compound & space group & case & experiment & method & remark & result \\
\hline
(11$\bar{2}$0)-oriented MgS$_{2}$ surface & R$\bar{3}$m & thickness t = 21.9 Å & - & HSE06 hybrid DFT & - & calculated smallest direct gap 2.259 eV \\
(11$\bar{2}$0)-oriented delafossite AgInO$_{2}$ surface & R$\bar{3}$m & thickness t = 8.2 Å & - & GGA-PBEsol & - & mean distance to the nearest neighbour 2.063 Å; distance between the film's outermost nuclei 6.582 Å; shortest distance between two atoms 2.028 Å \\
Ba3Sr & Fm-3m & - & - & GGA-PBEsol & - & bulk modulus 10 GPa \\
β-CdH$_{2}$O$_{2}$ & - & - & - & optB88-vdW & - & mean electron effective mass 0.31 electron masses \\
CuPt-ordered Ga$_{2}$AsSb & - & - & - & GGA-PBEsol & - & lattice constant a 4.168 Å; lattice constant c 20.44 Å \\
GeO2 & - & (100) film, about 11 Å thick, with S for the outermost O & - & GGA-PBE & doubtful & work function 5.18 eV \\
CoAuSi$_{2}$ & Pmn2$_{1}$ & - & - & GGA-PBEsol & - & lattice constant a 3.477 Å; lattice constant b 5.432 Å; lattice constant c 5.852 Å; density 9.378 g/cm³; mean distance to the nearest neighbour 2.330 Å; shortest distance between two atoms 2.297 Å \\
LiGaMo$_{2}$O$_{8}$ & P$\bar{1}$ & neutral vacancy on the O sublattice (site 4 of 8), supercell size: 24 atoms & - & HSE06@PBE & - & calculated widest gap near the Fermi level 2.923 eV; calculated gap between filled and empty levels 2.923 eV \\
Janus SnSSe & P3m1 & sheet, 1 layer & - & DFT-LDA & doubtful: it includes the strain energy of another functional's geometry & formation energy -0.35 eV per atom \\
(100)-oriented B19 WIr surface & Pmma & thickness t = 11.1 Å & - & GGA-PBEsol & - & calculated band gap 0.00 eV \\
(11$\bar{2}$0)-oriented EuGeN$_{2}$ surface & P3m1 & thickness t = 3.5 Å & - & GGA-PBEsol & - & net magnetic moment 1.70 μB per atom \\
Cu2NI & I-4m2 & - & - & PET-OMAD-S (machine-learned potential) & - & volume 19.3 Å³ per atom \\
TiCl$_{4}$ & P2/c & - & - & vdW-DF-cx & doubtful: it includes the strain energy of another functional's geometry & formation energy -1.75 eV per atom \\
AgTaO$_{3}$ & R$\bar{3}$c & - & AgTaO3 (R3c): volume 12.10 Å³/atom (diffraction) & SevenNet-l3i5 (machine-learned potential) & - & volume 12.5 Å³ per atom \\
In$_{3}$GaAl$_{2}$N$_{6}$ & Cm & Mg-for-Al substitution (site 2 of 2), 1 out of 6 & - & GGA-PBEsol & - & lattice constant a 12.32 Å; lattice constant b 3.322 Å; lattice constant c 7.970 Å; mean distance from the doped site to its 4 nearest neighbours 2.097 Å; change in volume per atom 1.157 % \\
BaSrZr$_{2}$O$_{6}$ & Imm2 & - & - & GGA-PBEsol & - & calculated widest gap near the Fermi level 3.489 eV; calculated gap between filled and empty levels 3.489 eV \\